| compound | space group | system | method | remark | result | expt. |
|---|---|---|---|---|---|---|
| rhombohedral SnGeC3 | No. 160 | - | PET-OMat-S (machine-learned potential) | without LO-TO splitting | highest zone-center phonon frequency 1040 cm⁻¹ | - |
| cubic GeTe | - | - | HSEsol | - | calculated band gap 0.37 eV | GeTe (amorphous): optical gap 0.7 eV (298 K, Tauc gap) |
| monoclinic VHfS4 | No. 12 | - | LDA | - | density of states within about 0.2 eV of the Fermi level 0.608 states/eV per atom; largest spin moment on one atom 0.000 μB | - |
| rutile-type ZrO2 | - | biaxially strained by -0.5% in the (001) plane | r2SCAN | - | calculated smallest direct gap 4.221 eV | unstrained ZrO2 (monoclinic, P21/c): smallest direct gap 5.3 eV (electron energy loss spectroscopy) |
| PbSi4C5 | P3m1 | - | PET-OMat-S (machine-learned potential) | - | lowest optical phonon at the zone centre (negative if imaginary) 71.01 cm⁻¹ | - |
| alpha-quartz GeO2 | P3221 | - | PBE | - | volume 14.0 Å³ per atom | volume 13.53 Å³/atom (diffraction) |
| TiBiFe2O6 | R3 | - | CHGNet 0.3.0 (machine-learned potential) | - | bulk modulus 110 GPa | - |
| Cs2S3 | Cmc21 | -2% biaxial strain in the (010) plane | PBEsol | - | energy relative to the unstrained cell 1.898 meV/atom; mean in-plane stress, positive in tension -0.370 GPa | - |